Calculated properties

revTPSS run on cubic Lu4Sb3P in Pm-3m, cubic finished: calculated E_gap = 0.0 eV
PBEsol run on orthorhombic Mo2GeSi3 in Amm2, orthorhombic finished: enthalpy of formation = -0.5 eV/atom
MACE-MPA-0+D3(BJ) (machine-learned potential) run on orthorhombic Al4PAs3 in Pmm2, orthorhombic finished: isotropic shear modulus μ (Hill approximation) = 36.68 GPa, polycrystalline Young's modulus (Hill) = 97.20 GPa, Poisson's ratio (Voigt–Reuss–Hill average) = 0.325, empirically predicted hardness HV = 5.539 GPa, polycrystalline longitudinal sound velocity = 6.427 km s⁻¹, polycrystalline transverse sound velocity = 3.274 km s⁻¹
MS2 run on orthorhombic VO2 in Imma, orthorhombic finished: magnetic moment per atom = 0.3 Bohr magnetons per atom
PET-OMat-S (machine-learned potential) run on LiYTe2 in R-3m, on the lattice of LiSbTe2 finished: lowest Γ-point phonon frequency excluding acoustic modes (imaginary reported as negative) = 87.95 cm-1
HSE06 run on monoclinic ZrO2 finished: calculated E_gap = 5.2 eV [experiment: band gap 5.5 eV]
PBE run on TiO2-B finished: E − E(Pnma) = -14.59 meV per atom
rev-vdW-DF2 run on AlBN2 in P3m1 (remark: doubtful: it includes the strain energy of another functional's geometry) finished: enthalpy of formation = -1.1 eV/atom